Computed values

We ran HSE06 on rhombohedral In2S4Zn [R3m, #160] and found that its calculated bandgap is 1.10 eV. Experimentally, it has a band gap of 2.99 eV (single crystal, 91 K, optical absorption).